Simulation summary

Ca4BiAs (space group I4mm)
functional: PBEsol
computed energy gap between occupied and unoccupied states: 0.000 eV

delafossite CuInO2 (space group R-3m, rhombohedral)
functional: HSE06
computed band-gap energy: 1.5 eV

(1 1 0)-oriented tetragonal AgGaTe2 surface (space group I-42d, tetragonal), film thickness 6.7 Å
functional: HSE06@PBE
computed minimum direct band gap: 1.598 eV
observed: bulk AgGaTe2 (I-42d): band gap 1.32 eV

(0 1 0)-oriented orthorhombic ordered Sn0.25Si0.75 surface (space group Fmm2, orthorhombic), H-capped slab of thickness 4.8 Å
functional: r2SCAN
VBM depth below vacuum: 5.1 eV

orthorhombic MnFeSSe (space group Pmm2, orthorhombic), isolated sheet, 2-layer
functional: rVV10
remark: doubtful: the run may have ended in a false, metastable or unconverged electronic or spin state
vacuum work function: 4.6 eV

tetragonal Zn4Te2SeS (space group P-42m, tetragonal)
functional: PBEsol
mh* (harmonic average over directions): 0.208 m0
Voigt–Reuss–Hill shear modulus: 27.19 GPa
Young's modulus E in the Hill approximation: 70.77 GPa
frequency of the highest optical mode at Γ in the computed cell: 268.6 cm^-1
formation energy referenced to the P-43m phases of Zn4Te3Se and Zn4SeS3: 30.58 meV per atom
Poisson's ratio νH in the Hill approximation: 0.301

quartz (SiO2) (space group P3221, trigonal), (0001)-oriented surface, film thickness 12.7 Å
functional: HSE06@PBE
VBM depth below vacuum: 9.7 eV
observed: SiO2 (amorphous): ionisation energy 9.4 eV

rhombohedral Ti2CN (space group R-3m, rhombohedral), zirconium incorporated on the titanium sublattice (ZrTi), 1 in every 14 substituted
functional: PBE
near-Fermi-level density of states (DOS, window half-width ≈ 0.4 eV): 0.323 states/eV per atom

ScNbB2 (space group Pmn21), (100) surface, 7.9 Å film
functional: PET-MAD-S 1.6 (machine-learned potential)
surface energy per unit area: 2.9 J/m²

Li4H3O3Br (space group P21/m), Co substituting for Li (site 1 of 3), 12.5% Co
functional: PBE
computed largest eigenvalue gap in the neighborhood of the Fermi level: 2.387 eV
computed energy gap between occupied and unoccupied states: 0.407 eV

(10-10)-oriented hexagonal TiC surface (space group P63/mmc, hexagonal), film thickness 6.2 Å
functional: vdW-DF-cx
near-Fermi-level density of states (DOS, window half-width ≈ 0.2 eV): 0.160 states/eV per atom

monoclinic ordered Hf0.5Zr0.5S2 (space group P2/m, monoclinic)
functional: HSEsol
computed band-gap energy: 1.4 eV

(0 0 1)-oriented γ-LiAlO2 surface, film thickness 9.4 Å
functional: PW91
VBM depth below vacuum: 6.4 eV

(0 1 0)-oriented orthorhombic Ti2TaMo3 surface (space group Cmmm, orthorhombic), film thickness 4.6 Å
functional: PBEsol
average nearest-neighbor distance ⟨dNN⟩: 2.566 angstrom
slab thickness between the outermost nuclei: 2.268 angstrom
minimum distance between any two atoms: 2.488 angstrom

monoclinic ordered HfS0.5Se1.5 (space group Pm, monoclinic)
functional: r²SCAN+rVV10
computed minimum direct band gap: 1.059 eV
observed: HfS0.5Se1.5 (alloy, P-3m1): band gap 1.35 eV (300 K, optical absorption edge)

cubic CaMgNi4 (space group F-43m, cubic)
functional: PBEsol
length of lattice vector a: 6.906 angstrom